Computed values

EuGe2-type BaSi2 by r²SCAN => cell length a 4.057 Å, length of lattice vector c 5.379 Å, mass density 4.191 g/cc, avg. NN distance r_NN 2.733 Å [expt.: a = 4.047, c = 5.33 Å (experimental value quoted from Evers), density 4.26 g/cm³ (high-pressure form, EuGe2 type)]
PdRuGe2 [No. 123] by PBEsol => direction-averaged ρλ 10.59 10⁻¹⁶ Ω m², ab-plane ρ × λ 10.81 10⁻¹⁶ Ω m², ρ × λ parallel to the c axis 10.18 10⁻¹⁶ Ω m², Poisson's ratio (Voigt–Reuss–Hill average) 0.393, aggregate compressional wave velocity V_P 4.845 km/s, v_t (polycrystal) 2.036 km/s
Ba2ZnSi [R3m] by HSE06 => volume 37.7 Å³/atom
HgNi2Sc3 [No. 123] by LDA (remark: doubtful: it includes the strain energy of another functional's geometry) => enthalpy of formation -0.54 eV/atom
GaGe5 [No. 187] by PBEsol (remark: without LO-TO splitting) => highest Γ-point phonon frequency 141 cm-1
Ag2HfCl6 [R-3] by vdW-DF3-opt1 => CBM effective mass 1.29 m_0
Ba4Te3O [Pm-3m] by r2SCAN+D3(BJ) (remark: without LO-TO splitting) => highest Γ-point phonon frequency 134 cm-1
TiTaCN [No. 25] by LDA => enthalpy of formation -0.90 eV/atom
Mg4NiGa [I422] by PET-OMat-S (machine-learned potential) => lowest Γ-point phonon frequency excluding acoustic modes (imaginary reported as negative) 119.8 cm-1
Bi2Sb2S3Te3 [No. 166], [1-100], [0001] shear strain component = +2.25% by PET-MAD-S 1.6+D3(BJ) (machine-learned potential) (remark: without LO-TO splitting) => highest Γ-point phonon frequency 247 cm-1
Pb3S2Se [No. 71] by PBE0-1/3 => calculated lowest direct bandgap 1.467 eV
KBiSSe [R3m] by MS2 (remark: doubtful: it includes the strain energy of another functional's geometry) => enthalpy of formation -0.83 eV/atom
ordered CdSe0.6Te0.4 [No. 160], uniaxial strain ε = -1.5% along [0001] by N12 => volume 30.7 Å³/atom
AgCuMgCa3 [No. 139] by HSE06 => enthalpy of formation -0.10 eV/atom
Cu2ZnGeS2Te2 [Fmm2], at 4 GPa by r²SCAN => volume 21.4 Å³/atom
Mo3ZrCN3 [No. 156] by SevenNet-l3i5 (machine-learned potential) => lowest Γ-point phonon frequency excluding acoustic modes (imaginary reported as negative) 69.37 cm-1
AlZnCa [No. 12] by GAM => volume 21.2 Å³/atom
Pb2Cd4SSe5 [No. 156] by PBEsol => CBM effective mass 0.19 m_0
NaLiZnPbSe4 [Pc] by PBEsol => volume 27.4 Å³/atom
AlMo4C2As [No. 187] by PBEsol => calculated band gap 0.00 eV
Y2In2Se5S [Cm], -3% uniaxial strain along [001] by r2SCAN+D3(BJ) => cell length a 20.34 Å, unit-cell edge length b 4.169 Å, length of lattice vector c 6.910 Å, mass density 4.979 g/cc, avg. NN distance r_NN 2.624 Å, minimum first-shell distance around Se 2.529 Å
Sr2CN2F2 [P-3m1], +0.5% uniaxial strain along [1-100] by HISS => calculated band gap 5.57 eV
CaY2AlO [P4/mmm] by HSE12s => volume 21.2 Å³/atom
PdAg8 [I4/mmm] by LDA+SOC => mean density of states in a window of roughly ±0.2 eV centred on E_F 0.267 states/eV per atom